Simulation summary

SnCuO$_{2}$ (P4/nmm) by MACE-MPA-0 (machine-learned potential) (remark: without LO-TO splitting) -> top zone-centre optical mode 517 cm^-1
HgZnSeTe (R3m) by r²SCAN (remark: without LO-TO splitting) -> top zone-centre optical mode 205 cm^-1
L12 AgCu$_{3}$, -2% biaxial strain in the (001) plane by AM05 (remark: without LO-TO splitting) -> top zone-centre optical mode 260 cm^-1
half-Heusler FeNbSb by MACE-MPA-0+D3(BJ) (machine-learned potential) (remark: without LO-TO splitting) -> top zone-centre optical mode 237 cm^-1
antiperovskite InY$_{3}$C, +1.2% biaxial strain in the (110) plane by GGA-PBEsol (remark: without LO-TO splitting) -> top zone-centre optical mode 320 cm^-1
TaAlBa$_{2}$O$_{6}$ (P4/mmm) by GGA-PBE (remark: without LO-TO splitting) -> top zone-centre optical mode 666 cm^-1
NaYOS (P3m1), on the lattice of YAgOS by GGA-PBEsol (remark: without LO-TO splitting) -> top zone-centre optical mode 648 cm^-1
vacancy-ordered double perovskite SnCs$_{2}$I$_{6}$, +1% uniaxial strain along [001] by PET-OMAD-S+D3(BJ) (machine-learned potential) (remark: without LO-TO splitting) -> top zone-centre optical mode 167 cm^-1
ScNbO4 (P-4m2), at 16 GPa by GGA-PBE (remark: without LO-TO splitting) -> top zone-centre optical mode 695 cm^-1
GaBP2 (P-4m2) by PBEsol+D3(BJ) (remark: without LO-TO splitting) -> top zone-centre optical mode 687 cm^-1
wurtzite InN, +1.2% biaxial strain in the (0001) plane by PET-OMat-S (machine-learned potential) (remark: without LO-TO splitting) -> top zone-centre optical mode 529 cm^-1; vs measured: InN (F-43m): highest zone-centre phonon 457 cm⁻¹ (film, Raman scattering)
Bi$_{2}$S$_{3}$, 2D form by LDA (remark: without LO-TO splitting) -> top zone-centre optical mode 273 cm^-1
W$_{2}$NbTa$_{2}$C$_{5}$ (C2/m) by PET-OMAD-S (machine-learned potential) (remark: without LO-TO splitting) -> top zone-centre optical mode 690 cm^-1
Pd$_{2}$CaSi$_{2}$ (I4/mmm), on the lattice of YPd2Si2 by PET-OMAD-S (machine-learned potential) (remark: without LO-TO splitting) -> top zone-centre optical mode 405 cm^-1
PbTiSr$_{2}$O$_{6}$ (I4/m) by GGA-PBEsol (remark: without LO-TO splitting) -> top zone-centre optical mode 731 cm^-1
Al$_{5}$Ni (R-3c) by MACE-MPA-0 (machine-learned potential) (remark: without LO-TO splitting) -> top zone-centre optical mode 341 cm^-1